Calculated properties

- TaZn<sub>2</sub> (Cmmm), under uniaxial strain of +0.8% in the [001] direction: DFT-PBEsol mean atomic volume 15.0 Å³/atom
- PtPd2NiGe4 (Pm), -1.5% uniaxial strain along [100]: PET-OMat-S (machine-learned potential) mean atomic volume 16.0 Å³/atom
- BaSrTiO<sub>4</sub> (I4mm): MACE-MPA-0 (machine-learned potential) mean atomic volume 14.9 Å³/atom
- patronite VS<sub>4</sub>: r2SCAN+D3(BJ) mean atomic volume 20.6 Å³/atom; vs experiment: volume 20.99 Å³/atom (diffraction)
- CoNiTe2 (P-3m1), -2% uniaxial strain along [0001]: SevenNet-l3i5 (machine-learned potential) mean atomic volume 17.8 Å³/atom
- B1 AlN, under biaxial strain of -1.6% in the (111) plane: DFT-r2SCAN mean atomic volume 8.0 Å³/atom; vs experiment: unstrained AlN (P63mc): volume 10.43 Å³/atom (diffraction)
- PbO (Pmn2<sub>1</sub>): rev-vdW-DF2 mean atomic volume 19.1 Å³/atom; vs experiment: PbO (P4/nmm): volume 19.83 Å³/atom (295 K, diffraction)
- RuSe2 (Pnnm), -0.8% uniaxial strain along [010]: CHGNet 0.3.0 (machine-learned potential) mean atomic volume 19.0 Å³/atom; vs experiment: unstrained RuSe2 (Pa-3): volume 17.41 Å³/atom (diffraction)
- MgSc<sub>4</sub>CdAl<sub>2</sub> (R-3m), under biaxial strain of -3% in the (10-10) plane: PET-OMat-S (machine-learned potential) mean atomic volume 20.1 Å³/atom
- ScBr<sub>2</sub> (Fm-3m): PET-OMat-S (machine-learned potential) mean atomic volume 26.8 Å³/atom
- Au<sub>4</sub>Ag (C2/m), under uniaxial strain of +1% in the [010] direction: EAM (force field) mean atomic volume 16.9 Å³/atom
- CoPdSi<sub>2</sub> (P2<sub>1</sub>): DFT-r2SCAN mean atomic volume 12.2 Å³/atom
- VTaC<sub>2</sub> (P-6m2): DFT-PBEsol mean atomic volume 9.9 Å³/atom
- B2AsSb (P-4m2): PBE+D3(BJ) mean atomic volume 15.7 Å³/atom
- In<sub>5</sub>AlP<sub>2</sub>As<sub>4</sub> (Cm): PET-OMAD-S+D3(BJ) (machine-learned potential) mean atomic volume 25.5 Å³/atom
- CsCl-type CsAu (Pm-3m), under uniaxial strain of +2.4% in the [001] direction: r2SCAN+D3(BJ) mean atomic volume 37.8 Å³/atom; vs experiment: unstrained CsAu (Pm-3m): volume 38.71 Å³/atom (diffraction)
- SrTiO<sub>3</sub> (Imma): DFT-PBE mean atomic volume 12.2 Å³/atom; vs experiment: SrTiO3 (Pm-3m): volume 11.91 Å³/atom (diffraction)
- WNbO<sub>4</sub> (P2<sub>1</sub>/c): DFT-PBE mean atomic volume 11.6 Å³/atom
- CsCu2Cl3 (Cmcm): rev-vdW-DF2 mean atomic volume 25.8 Å³/atom; vs experiment: volume 26.32 Å³/atom (diffraction)
- Sn<sub>3</sub>Ge<sub>2</sub>SiN<sub>8</sub> (Pm): DFT-PBE mean atomic volume 14.2 Å³/atom
- Nb (Im-3m), -1% biaxial strain in the (001) plane: DFT-r2SCAN mean atomic volume 17.9 Å³/atom; vs experiment: unstrained Nb (Im-3m): volume 18.07 Å³/atom (diffraction)
- WRh (P-6m2): DFT (LDA) mean atomic volume 14.3 Å³/atom
- La2Se3 (R-3m): r2SCAN+rVV10 mean atomic volume 33.0 Å³/atom
- RuCoNi<sub>2</sub> (Cc), under uniaxial strain of +2.4% in the [100] direction: DFT-PBE mean atomic volume 11.8 Å³/atom